Task: estimate the PBEsol result for tetragonal BaSr3Zr4O12 (space group P-42m) (-0.5% (001) biaxial strain).
Answer: theoretical smallest direct gap 3.660 eV

Q: What does r2SCAN give for orthorhombic Rb2TlPO4 (space group Imm2) (lattice fixed to that of K2TlPO4)?
A: The theoretical smallest direct gap is 4.536 eV.

Q: What does PBE0 give for In5As3S3 (space group Pmm2) (+3.6% biaxial strain in the (010) plane)?
A: The theoretical smallest direct gap is 1.537 eV.

Task: estimate the SCAN result for tetragonal hafnium(IV) silicate (space group I4_1/amd) (uniaxial [110] strain of +1.5%).
Answer: theoretical smallest direct gap 6.232 eV

Q: What does DD-RSH-CAM give for rhombohedral NaLiPb2Cl6 (space group R3)?
A: The theoretical smallest direct gap is 6.006 eV.

Task: estimate the LAK result for orthorhombic Ca3SiO (space group Imma) (-1.5% (010) biaxial strain).
Answer: theoretical smallest direct gap 0.305 eV
Experimentally, unstrained Ca3SiO (Imma) has a band gap of 0.87 eV (powder, diffuse reflectance).

Task: estimate the HSE12 result for monoclinic Cu2SiS3 (+3% (001) biaxial strain).
Answer: theoretical smallest direct gap 2.864 eV and hole mass (harmonic mean over directions) 0.973 m_e
In the lab, unstrained Cu2SiS3 (Cc) shows a band gap of 2.56 eV (powder).

Q: What does HSE06 give for Li4Ba2SrCaP4 (space group C2/m) (-1.5% uniaxial strain along [100])?
A: The theoretical smallest direct gap is 1.690 eV, the energy relative to the unstrained cell is 0.969 meV/atom and the uniaxial stress, positive in tension is -0.873 GPa.

Q: What does PBEsol+U give for Cs2BaZn2Te4 (space group C2/m)?
A: The theoretical smallest direct gap is 1.364 eV.

Task: estimate the M08-HX result for triclinic C6H4ClNO2 (space group P-1) (1.5 GPa).
Answer: theoretical smallest direct gap 7.070 eV

Q: What does GW (G0W0 from HSE06) give for tetragonal germanium(IV) selenide (space group I-42d) (+0.8% (001) biaxial strain)?
A: The theoretical smallest direct gap is 3.433 eV.
Measurements on unstrained GeSe2 (P21/c) find a band gap of 2.74 eV (at an unstated temperature).

Q: What does HSE06+D3(BJ) give for monoclinic Sn2ZrS4Se2 (space group C2/m)?
A: The theoretical smallest direct gap is 1.244 eV.

Q: What does rVV10 give for orthorhombic carbon diselenide (space group Pnma) (2 GPa)?
A: The theoretical smallest direct gap is 1.490 eV.

Task: estimate the HSE06 result for monoclinic Mg4Zn3CdS8 (space group C2).
Answer: theoretical smallest direct gap 3.691 eV

Q: What does sX-LDA give for monoclinic CuBSSe (space group Cc) (+1.6% equibiaxial strain in (100), other strain components zero)?
A: The theoretical smallest direct gap is 2.424 eV and the median energy of the optical transitions is 6.333 eV.

Task: estimate the SCAN result for tetragonal NaCuHgSiS4 (space group I-4) (lattice fixed to that of CuAgHgSiS4).
Answer: theoretical smallest direct gap 1.002 eV

Task: estimate the LC-ωPBE result for monoclinic lead diphosphate (space group C2/m).
Answer: theoretical smallest direct gap 9.537 eV and median energy of the optical transitions 15.91 eV

Task: estimate the PBEsol result for orthorhombic tridymite (silicon(IV) oxide) (space group C222_1).
Answer: theoretical smallest direct gap 5.597 eV
Experiment gives SiO2 (P42/mnm) an optical gap of 8.75 eV (single crystal, 290 K, optical absorption threshold).

Task: estimate the mTASK result for XeF4 (space group I4/m) (at 8 GPa).
Answer: theoretical smallest direct gap 4.577 eV

Task: estimate the HSE06 result for rhombohedral RbICl6 (space group R-3m).
Answer: theoretical smallest direct gap 2.492 eV and median energy of the optical transitions 4.711 eV

Task: estimate the GW (G0W0 from HSE06) result for trigonal lithium hexafluorohafnate (space group P-31m) (3 GPa).
Answer: theoretical smallest direct gap 12.72 eV

Q: What does HSE06 give for stannite Cu2CdGeSe4 (space group I-42m) (-4.5% biaxial strain in the (100) plane, other dimensions held)?
A: The theoretical smallest direct gap is 1.148 eV, the energy relative to the unstrained cell is 41.84 meV/atom and the mean in-plane stress, positive in tension is -7.009 GPa.
Experimentally, unstrained Cu2CdGeSe4 (I-42m) has a band gap of 1.29 eV (300 K).

Q: What does GW (G0W0 from r2SCAN) give for rhombohedral PbHg2ZnTe4 (space group R3m)?
A: The theoretical smallest direct gap is 0.729 eV.

Task: estimate the SCAN result for orthorhombic Ga4AlAs2Sb3 (space group Imm2).
Answer: theoretical smallest direct gap 0.160 eV

Q: What does HSE06 give for tetragonal Zr3Ni4Sb2As2 (space group I-42m)?
A: The theoretical smallest direct gap is 1.370 eV.

Task: estimate the HSE06 result for tetragonal BaAgTeF (space group P4/nmm) (lattice fixed to that of EuAgTeF).
Answer: theoretical smallest direct gap 2.479 eV

Q: What does evGW@r2SCAN give for rhombohedral Hg3ZnSTe3 (space group R3m)?
A: The theoretical smallest direct gap is 0.366 eV.

Q: What does HSE06+D3 give for monoclinic InGa3Te2Se2 (space group Cm) (uniaxial [010] strain of -2%)?
A: The theoretical smallest direct gap is 1.142 eV, the energy relative to the unstrained cell is 2.830 meV/atom and the uniaxial stress, positive in tension is -1.466 GPa.

Q: What does r2SCAN give for tetragonal Ag4WO5 (space group I4/m) (+1% (001) biaxial strain) (remark: doubtful: the gap is so narrow that the bands may be crossed or inverted)?
A: The theoretical smallest direct gap is 0.080 eV.

Q: What does BLYP+D3(BJ) give for orthorhombic C6H2Br2N2O (space group P2_12_12_1) (4 GPa)?
A: The theoretical smallest direct gap is 1.651 eV.

Task: estimate the r2SCAN+D3(BJ) result for rhombohedral diarsenic tritelluride.
Answer: theoretical smallest direct gap 0.274 eV
Experimentally, As2Te3 (monoclinic, C2/m) has a band gap of 1.0 eV (0 K).

Q: What does HSE06+D3 give for monoclinic As4S2TeSeCl4 (space group Cm)?
A: The theoretical smallest direct gap is 1.852 eV.